Calculated properties

Compound, Space group, Case, lab value, Method, Remark, Result
In3SbS2, "Immm, No. 71", -, -, DFT-r2SCAN, -, magnetization M 0.00 μB per atom
Cd4ZnS5, "I-4, No. 82", (120) slab, -, DFT-r2SCAN, -, specific surface energy 0.48 J m⁻²
sulvanite-type copper tantalum selenide, -, (210) slab, -, DFT-r2SCAN, -, specific surface energy 0.63 J m⁻²
Zn5Te4Se, "I-4, No. 82", -, -, DD-RSH-CAM with spin-orbit coupling, -, calculated band gap 2.50 eV
Ag3BiSe4, "C2/m, No. 12", -, -, r2SCANh, -, calculated band gap 0.00 eV
rock-salt europous oxide, -, (100) slab, -, r2SCAN+rVV10, -, specific surface energy 0.85 J m⁻²
iron metagermanate clinopyroxene, -, -, -, DFT-HSE06, -, maximum local magnetic moment 3.51 μ_B; net magnetization 0.00 T; energetic preference for ferromagnetism over the lowest-lying alternative ordering -3 meV per magnetic atom
Ta4AlC3 MAX phase, -, single ytterbium impurity atom, -, DFT-PBEsol, -, Yb solution energy E_sol -1.02 eV; dissolution energy of ytterbium at saturation 0.13 eV; Yb impurity relaxation volume Ω_rel 1.8 Å³
CdC2O2N2H6I2, "P-1, No. 2", -, -, r2SCAN+rVV10, -, K0 16 GPa
ThIr3, "R-3m, No. 166", (01-12) slab, -, DFT-r2SCAN, -, work function φ 4.18 eV
TaNbAl6, "P4/mmm, No. 123", -, -, DFT-r2SCAN, -, V/N 15.7 A^3/atom
Sr4PdO6, "R-3c, No. 167", -, -, DFT-r2SCAN, -, magnetization M 0.00 μB per atom
Sr7Cu8MnO16, "I-4m2, No. 119", -, -, r2SCAN+U, -, formation energy per atom -1.87 eV/atom
Sc3Ir4In, "R-3m, No. 166", -, -, DFT-r2SCAN, -, K0 187 GPa
α-Na2MgPb, -, (0001) slab, -, RPBE, -, adsorption energy of intact N2 (RPBE) -0.07 eV
CaRh6Si3As, P-6m2, -, -, DFT-r2SCAN, -, formation energy per atom -0.86 eV/atom
HgCd2O3, "R-3m, No. 166", interstitial Co (Co_i), -, DFT-r2SCAN, may include the filling of a band, Co binding energy (one added atom) -1.48 eV
β′-Mg9Si5, -, interstitial Cu (Cu_i), -, a hydrogen-like model (on r2SCAN's band mass), a hydrogen-like estimate, "position of the defect's donor level below E_CBM 0.00 eV; deepest defect energy level (above the VBM or below the CBM, whichever is closer) 0.00 eV"
Zr6CoAs2, "P-62m, No. 189", -, -, DFT-r2SCAN, -, shear modulus μ 72 GPa; elastic modulus (E) 183 GPa
TiVC, "I-42d, No. 122", -, -, DFT-PBEsol, -, magnetization M 0.00 μB per atom
TbMgGa3, "I-4m2, No. 119", (110) slab, -, DFT-r2SCAN, -, specific surface energy 0.85 J m⁻²
La2Cu2In, "P4/mbm, No. 127", -, -, r2SCAN+rVV10, -, "γ (most stable face and termination) 0.99 J m⁻²; Φ (lowest-energy face, lowest-energy termination) 2.92 eV"
marcasite-type osmium diantimonide, -, elements: metals, -, r2SCAN+rVV10, another defect is cheaper, ΔE for the lowest-energy site swap of two unlike atoms 5.89 eV
strontium zincate (SrZnO2), "Pnma, No. 62", -, "SrZnO2 (Pnma): band gap = 3.95 eV (nanostructure, optical absorption edge)", PBE0, -, calculated band gap 4.57 eV